[optB86b-vdW] Si4TaV2W4Zr (space group Amm2): near-Fermi-level density of states (DOS, window half-width ≈ 0.4 eV) = 0.791 states/eV per atom
[HISS] C16H11ClO (space group P1), uniaxial strain ε = +2.25% along [010]: calculated lowest direct band-gap energy E_dir = 3.419 eV, hole effective mass m_h* harmonically averaged over directions = 3.086 m0
[DFT (r2SCAN)] Co2CuIr2Ru2 (space group Pm), in the Co2Ni2CuRu2 lattice: average distance from each atom to its closest neighbor = 2.468 Å, average of the 12 shortest interatomic distances from the Ir site = 2.616 Å
[DFT-LDA] AgBr6CuIr (space group R3), -1.2% biaxial strain parallel to (0001) (remark: doubtful: the smearing may have much effect on the result): magnetization M = 0.07 μB per atom
[mBEEF] AuCuPS4 (space group I-4): near-Fermi-level density of states (DOS, window half-width ≈ 0.2 eV) = 0.546 states/eV per atom
[DFT (r2SCAN)] Hf7Te (space group Fm-3m): Voigt-Reuss-Hill Poisson ratio ν_VRH = 0.301, polycrystalline longitudinal sound velocity = 3.689 km/s, S-wave velocity of the polycrystalline material = 1.970 km/s, Debye temperature Θ_D from the average sound velocity = 234.8 K
[DFT-LDA] GaMgPt4Y2 (space group P-3m1): near-Fermi-level density of states (DOS, window half-width ≈ 0.2 eV) = 0.433 states/eV per atom
[DFT (PBEsol)] RbLi3In4H4 (space group Pm) (remark: doubtful: the gap is so narrow that the bands may be inverted): hole effective mass m_h* harmonically averaged over directions = 0.075 m0
[DFT (r2SCAN)] AsBiCdO5 (space group P-1), -1.5% biaxial strain parallel to (001): unit-cell edge length a = 5.411 Å, b-axis lattice constant = 6.887 Å, c-axis lattice parameter = 7.071 Å, density = 6.921 g/cm³, average distance from each atom to its closest neighbor = 1.874 Å, shortest bond length from O to its first coordination sphere = 1.692 Å
[DFT (PBEsol)] CMo2N3Ta2 (space group P3m1): V/N = 10.4 A^3/atom
[HSE06@PBE] O6Si2Sn (space group C222), +1.2% biaxial strain parallel to (001): calculated energy band gap = 5.22 eV
[v2-sregTM] As4HfPt4Zr2 (space group Pm): calculated energy band gap = 0.00 eV
[DFT (r2SCAN)] Y6Al3O2 (space group I4/mmm): stiffness matrix element C33 = 100.5 GPa, stiffness matrix element C44 = 22.70 GPa, Voigt-Reuss-Hill Poisson ratio ν_VRH = 0.302, polycrystalline longitudinal sound velocity = 5.188 km/s, S-wave velocity of the polycrystalline material = 2.763 km/s, Debye temperature Θ_D from the average sound velocity = 320.9 K
[DFT (r2SCAN)] Sc6P2SbAs3 (space group Cm): average of the 6 shortest interatomic distances from the Sc site = 2.747 Å
[hybrid DFT (HSE06)] FeSbTe (space group P2_1/c), uniaxial strain ε = +2.25% along [100]: longest Fe bond length in the first coordination shell = 2.629 Å, strain averaged over the two transverse directions = -0.420 %
[DFT (r2SCAN)] FeNiPt6 (space group P4/mmm), +4.5% biaxial strain parallel to (001): calculated energy band gap = 0.00 eV
[HSEsol] C13H6S12 (space group P-1): calculated lowest direct band-gap energy E_dir = 1.943 eV
[DFT (r2SCAN)] GdIG (Fe5Gd3O12): Voigt-Reuss-Hill Poisson ratio ν_VRH = 0.309, polycrystalline longitudinal sound velocity = 6.376 km/s, S-wave velocity of the polycrystalline material = 3.349 km/s, Debye temperature Θ_D from the average sound velocity = 483.9 K; vs experiment: Debye temperature = 491 K (from elastic constants)
[LMBJ] MgMnSe2 (space group P-4m2), at 6 GPa: magnetization M = 1.25 μB per atom
[r2SCAN+rVV10] RbKSrCr2O8 (space group R3m): electron band mass = 2.90 m0
[DFT-LDA] monoclinic O2Zr (space group P2_1/c) (remark: doubtful): hole effective mass m_h* harmonically averaged over directions = 2.522 m0
[DFT (PBEsol)] Sc5Pt4Sn (space group P4/mmm), +1.6% uniaxial strain along [100]: near-Fermi-level density of states (DOS, window half-width ≈ 0.2 eV) = 0.651 states/eV per atom
[DFT (r2SCAN)] RhRu5 (space group Cmmm): unit-cell edge length a = 3.789 Å, b-axis lattice constant = 11.33 Å, c-axis lattice parameter = 3.791 Å, density = 12.41 g/cm³, average distance from each atom to its closest neighbor = 2.663 Å
[r2SCAN+D3(BJ)] SnTeS4 (space group P-1), +0.5% biaxial strain in the (100) plane: longest Te bond length in the first coordination shell = 2.849 Å, out-of-plane strain ε_⊥ for the (100) orientation = -0.438 %
[DFT-LDA] TlInF6 (space group R-3): bulk modulus = 67 GPa
[SOGGA] CdHgZn2S4 (space group I-42m) (remark: doubtful: it includes the strain energy of another functional's geometry): formation energy from the elements = -0.55 eV atom⁻¹
[MACE-MPA-0 (machine-learned potential)] K2Li2SrP2 (space group R-3m): V/N = 30.6 A^3/atom
[DFT (r2SCAN)] Pb3SeSnTe3 (space group R3m): formation energy from the elements = -0.48 eV atom⁻¹
[LAK] CsRb2MnO4 (space group I-42m): maximum site-projected spin moment = 1.758 μ_B
[DFT (r2SCAN)] Ac2FeNaS6 (space group Fm-3m): calculated energy band gap = 0.00 eV
[rVV10] fcc Ar (space group Fm-3m): electron band mass = 0.54 m0; vs experiment: electron mass = 0.45 m_e (solid, from Wannier series of methyl iodide impurity, impurity absorption spectra)
[hybrid DFT (HSE06)] CoHfIn5 (space group P4/mmm): formation energy from the elements = 0.00 eV atom⁻¹